We ran GLLB-SC on Mg2TiGeO6 [R3] (at 20 GPa) and found that its calculated smallest direct gap is 6.065 eV. We ran SevenNet-l3i5 (machine-learned potential) on CdS [P63mc] and found that its volume per atom is 26.2 Å3/atom. When CdS (F-43m) is measured, the volume is 24.81 Å³/atom (diffraction). We ran GGA-PBEsol on Ba2RuNbO6 [P4/mmm] (+1% strain applied along the [110] axis) and found that its net magnetization is 0.10 μ_B/atom. When Li2TiWO6 [R3] (-2.25% [0001] uniaxial strain, lateral dimensions fixed) is calculated with GGA-PBE, the mean nearest-neighbour (NN) spacing is 1.888 Å, the d_min(Li–first shell) is 2.032 Å and the maximum first-shell bond length around lithium is 2.268 Å. When H2MnFeO4 [Pmc21] is calculated with GGA-PBEsol, the mean density of states in a window of roughly ±0.4 eV centred on EF is 0.400 states/eV per atom, the spin polarization P close to the Fermi level is -51.31 % and the largest local magnetic moment (spin contribution) is 3.480 Bohr magnetons. We ran PET-OMAD-S (machine-learned potential) on Pb2HfNbO6 [P4/mmm] (ordering with P4/mmm symmetry, 67% of pairs unlike) and found that its volume per atom is 13.5 Å3/atom. When C14 ZrMn2 [P63/mmc] (+0.75% uniaxial strain along [11-20]) is calculated with GGA-PBEsol, the ⟨ε⊥⟩ is -0.309 %. We ran r²SCAN on AlGa3N4 [P3m1] (-0.75% strain applied along the [11-20] axis) (remark: without LO-TO splitting) and found that its highest-frequency Γ mode without LO–TO splitting is 781 cm-1. When MnCo2 [P-3m1] is calculated with GGA-PBEsol, the mean density of states in a window of roughly ±0.2 eV centred on EF is 1.528 states/eV per atom and the mean Fermi speed is 2.883 10⁵ m/s. When beta-chromium phosphate [Cmcm] (under biaxial strain of +3% in the (001) plane) is calculated with rSCAN (remark: not the ground state), the calculated Eg is 1.55 eV. When ZrTi3MoN5 [R3m] (under biaxial strain of -1.6% in the (0001) plane) is calculated with PET-OMat-S (machine-learned potential), the elastic strain energy is 5.851 meV atom⁻¹ and the mean in-plane stress (negative in compression) is -5.922 GPa. We ran BLYP+U on Li2CoMn3O8 [R3m] (+1% (0001) biaxial strain, out-of-plane dimension fixed) and found that its net magnetization is 0.43 μ_B/atom. We ran MACE-MPA-0 (machine-learned potential) on TaNb5N6 [P-6m2] and found that its frequency of the lowest Γ-point optical mode (negative values denote imaginary frequencies) is 79.90 cm-1. When Li4Cl3Br [C2/m] (+1.2% biaxial strain in the (010) plane) is calculated with r²SCAN, the calculated smallest direct gap is 6.416 eV. When NaCuCdTe2 [P-4m2] is calculated with GGA-PBEsol (remark: without LO-TO splitting), the highest-frequency Γ mode without LO–TO splitting is 239 cm-1. When Mg3PSb [Pmm2] is calculated with GGA-PBEsol (remark: doubtful: the gap is so narrow that the bands may be inverted), the direction-averaged hole mass mh (harmonic mean) is 0.381 mₑ. When Na2ZnGeO4 [Pmm2] is calculated with revPBE, the calculated Eg is 0.00 eV. We ran GGA-PBE on In4Sb3P [P-43m] and found that its calculated Eg is 0.00 eV. When tetragonal PbTiO3 [P4mm] (-2% biaxial strain in the (110) plane) is calculated with GGA-PBEsol, the volume per atom is 12.3 Å3/atom. In the lab, unstrained PbTiO3 (P4mm) shows a volume of 12.66 Å³/atom (90 K, diffraction). We ran GGA-PBEsol on Ge7Si5 [Cm] (under biaxial strain of -1.2% in the (001) plane) and found that its volume per atom is 21.3 Å3/atom. When thallium tetrafluoroaluminate [P4/mmm] (-1.5% strain applied along the [001] axis) is calculated with GGA-PBEsol, the frequency of the lowest Γ-point optical mode (negative values denote imaginary frequencies) is 21.40 cm-1 and the ε∞ (isotropic average) is 2.839. When NiAgCu2 [P21/m] (under biaxial strain of -2% in the (010) plane) is calculated with LDA+SOC, the calculated Eg is 0.00 eV. We ran GGA-PBE on GeSi2O6 [C2] ([100], [010] shear strain component = +3%) and found that its mean nearest-neighbour (NN) spacing is 1.645 Å, its d_min(Si–first shell) is 1.627 Å and its maximum first-shell bond length around silicon is 1.638 Å. We ran vdW-DF-cx on 1T-chromium diselenide (under biaxial strain of +1.5% in the (0001) plane) and found that its net magnetization is 0.74 μ_B/atom. When ilmenite-type calcium stannate is calculated with RPBE, the calculated smallest direct gap is 3.593 eV. We ran r²SCAN on a freestanding sheet of HfSSe (remark: doubtful) and found that its electron affinity χ is 4.91 eV. We ran GGA-PBE on tantalum carbide [F-43m] and found that its mean density of states in a window of roughly ±0.2 eV centred on EF is 0.351 states/eV per atom, its mean Fermi speed is 7.030 10⁵ m/s, its Hill shear modulus is 85.57 GPa, its Young's modulus E in the Hill approximation is 228.1 GPa and its relative energy (rocksalt phase = 0) is 543.1 meV atom⁻¹. In experiments on TaC (Fm-3m), the shear modulus is 221 GPa and the Young's modulus is 560 GPa. We ran GGA-PBEsol on gallium nitride (remark: without LO-TO splitting) and found that its highest-frequency Γ mode without LO–TO splitting is 679 cm-1. In the lab, it shows a highest zone-centre phonon of 692 cm⁻¹ (300 K, inelastic x-ray scattering). When h-BN-type magnesium oxide is calculated with GW (G0W0 from PBE), the calculated Eg is 5.48 eV. In experiments on MgO (rock salt, Fm-3m), the band gap is 7.83 eV. We ran GW (G0W0 from PBE) on TiSiC2 [P63mc] and found that its calculated Eg is 1.67 eV. We ran rev-vdW-DF2 on h-BN [P63/mmc] (-1.5% biaxial strain in the (0001) plane) and found that its ε⊥ (normal to the (0001) plane) is -0.255 %. When α-Al2O3 [R-3c] (-3.6% biaxial strain in the (0001) plane) is calculated with rigid-ion Morse (force field), the elastic strain energy is 43.45 meV atom⁻¹ and the mean in-plane stress (negative in compression) is -24.48 GPa.